DFT results

When Hf2ZrNbO8 in P-4m2 is calculated with PBEsol, the length of lattice vector a is 3.556 Å, the lattice constant c is 10.19 Å, the density ρ is 8.622 g/cm³, the average nearest-neighbour interatomic distance is 2.057 Å, the shortest Zr–X distance (X in the first shell) is 2.071 Å and the longest Zr–X distance (X = first-shell neighbor) is 2.071 Å.
When TiSi₂NbC₄ in P3m1, No. 156 is calculated with PET-OMAD-S (machine-learned potential), the cell volume per atom is 11.9 A^3/atom.
When AgLiCl₂ in R3̄m, No. 166 (-1% [0001] uniaxial strain) is calculated with PBE, the hole effective mass (harmonic mean over directions) is 1.076 m₀, the strain energy per atom is 0.290 meV atom⁻¹ and the axial stress under uniaxial loading (tensile positive) is -0.338 GPa.
When TiSi in Cmmm, No. 65 is calculated with r²SCAN, the density of electronic states g(E) within roughly 0.2 eV on either side of the Fermi level is 0.522 states/eV per atom.
When 10H-ZnS is calculated with PBE, the hole effective mass (harmonic mean over directions) is 0.397 m₀. Experiment gives ZnS (phase not stated) a hole mass of 0.58 m_e.
We ran LDA on rhombohedral AlLaO₃ in R3̄c, No. 167 (biaxially strained by +2% in the (112̄0) plane) (remark: without LO-TO splitting) and found that its top zone-centre optical mode is 745 cm-1.
We ran optB88-vdW on CrNa₂O₂ in Immm, No. 71 and found that its density of electronic states g(E) within roughly 0.2 eV on either side of the Fermi level is 0.576 states/eV per atom, its spin polarization around the Fermi energy is 75.30 % and its maximum atom-resolved spin moment is 3.083 Bohr magnetons.
We ran MACE-MPA-0+D3(BJ) (machine-learned potential) on a 2D form of GeCrTe₃ (+3.2% in-plane biaxial strain) and found that its strain energy per atom is 17.39 meV atom⁻¹ and its average in-plane stress σ2D (+ tensile, − compressive) is 2.000 N/m.
When AlInMn₄B₄ in Cmmm, No. 65 is calculated with r²SCAN, the net spin moment is 1.06 μ_B/atom.
When WO₂F in P4/mmm, No. 123 is calculated with PW91, the computed band-gap energy is 0.00 eV.
We ran PET-MAD-S 1.6 (machine-learned potential) on Sn in R3̄m, No. 166 (remark: doubtful: it relaxed to a cell whose proportions differ from the given one's by over 8%) and found that its cell volume per atom is 28.6 A^3/atom. Experimentally, Sn (I41/amd) has a volume of 27.05 Å³/atom (diffraction).
We ran PBEsol on Mg₁₄LiSbO₁₆ in P4/mmm, No. 123 (biaxially strained by -0.75% in the (110) plane) and found that its length of lattice vector a is 8.537 Å, its lattice constant c is 4.250 Å, its density ρ is 3.887 g/cm³, its average nearest-neighbour interatomic distance is 2.054 Å, its shortest Sb–X distance (X in the first shell) is 2.125 Å and its longest Sb–X distance (X = first-shell neighbor) is 2.237 Å.
We ran PET-OMAD-S (machine-learned potential) on NbSb₂ in C2/m, No. 12 and found that its cell volume per atom is 22.2 A^3/atom. Experimentally, it has a volume of 22.35 Å³/atom (diffraction).
We ran LAK on MoVS4 in P-3m1 (-0.5% uniaxial strain along [1-100]) and found that its net spin moment is 0.16 μ_B/atom.
We ran r²SCAN on Pb₂MgSSe₂ in P3̄m1, No. 164 and found that its lowest zone-centre optic mode frequency (negative when imaginary) is 45.78 cm-1.
When Pb2ZrRuO6 in Fm-3m is calculated with HSE06, the net spin moment is 0.20 μ_B/atom.
When spinel Ga₂MnO₄ (+3% [110] uniaxial strain) is calculated with PBEsol (remark: doubtful), the hole effective mass (harmonic mean over directions) is 1.837 m₀.
When B2 RuAl in Pm-3m is calculated with PBEsol, the density of electronic states g(E) within roughly 0.2 eV on either side of the Fermi level is 0.773 states/eV per atom, the average electron speed at the Fermi level is 5.686 10⁵ m/s, the arithmetic mean of the Voigt and Reuss shear moduli is 116.9 GPa, the isotropic Young's modulus in the Voigt–Reuss–Hill (VRH) scheme is 297.9 GPa, the elastic stiffness coefficient c11 is 342.0 GPa and the elastic stiffness coefficient c12 is 159.8 GPa. As measured, it has a shear modulus of 106 GPa (polycrystal, experimental column of Table 8) and a Young's modulus of 267 GPa (B2).
When double perovskite TaGdSr₂O₆ is calculated with PBE+U, the ΔHf is -3.56 eV per atom.
We ran PBE+D3(BJ) on a sheet of Sb4Se3Te3 (+4.5% biaxial strain in its plane) (remark: doubtful) and found that its ionization potential is 5.20 eV.
When Al₃Ga₂InN₆ in P31m, No. 157 is calculated with PBE, the static dielectric constant ε0 is 10.1.
When YScSi2O7 in C2 (+3% biaxial strain in the (010) plane, other dimensions held) is calculated with rSCAN, the computed Eg (direct) is 5.254 eV.
We ran PBE on Rh₃V₅Dy₂ in Ibam, No. 72 and found that its cell volume per atom is 17.8 A^3/atom.
When ScN in P6₃mc, No. 186 (cell parameters taken from InN) is calculated with LDA, the elastic stiffness coefficient c33 is 135.4 GPa, the elastic stiffness coefficient c44 is 59.98 GPa, the Poisson's ratio (Hill) is 0.287, the polycrystalline longitudinal sound velocity is 7.425 km s⁻¹, the shear sound speed (polycrystalline) is 4.061 km s⁻¹ and the θD^el is 545.3 K. When unstrained ScN (Fm-3m) is measured, the Debye temperature is 721 K.
We ran PBE+D3(BJ) on BiSbNb₂Cl₁₆ in C2, No. 5 (+1% [010] uniaxial strain) and found that its strain energy per atom is 0.037 meV atom⁻¹ and its axial stress under uniaxial loading (tensile positive) is 0.103 GPa.
We ran PBE+D3(BJ) on W3MoSe8 in Imm2 and found that its longest Se–X distance (X = first-shell neighbor) is 2.536 Å.
We ran HSE06 on Al₃As₂Sb in P3m1, No. 156 (biaxially strained by +0.5% in the (101̄0) plane) and found that its computed band-gap energy is 1.40 eV.
We ran LDA on PbRb₂PBr in Cmmm, No. 65 (remark: without LO-TO splitting) and found that its top zone-centre optical mode is 250 cm-1.
When VWS₄ in P6̄m2, No. 187 (cell parameters taken from WMoS₄) is calculated with PBEsol, the net spin moment is 0.12 μ_B/atom.
When FeTe2 in P63/mmc is calculated with PBE, the net spin moment is 0.57 μ_B/atom.
We ran LDA on NaKTaNbO6 in R3 (remark: doubtful) and found that its hole effective mass (harmonic mean over directions) is 1.966 m₀.
We ran PBE on Hg2TeS in R-3m (on the lattice of Pb2TeS) and found that its DOS at the Fermi level is 0.774 states/eV per atom.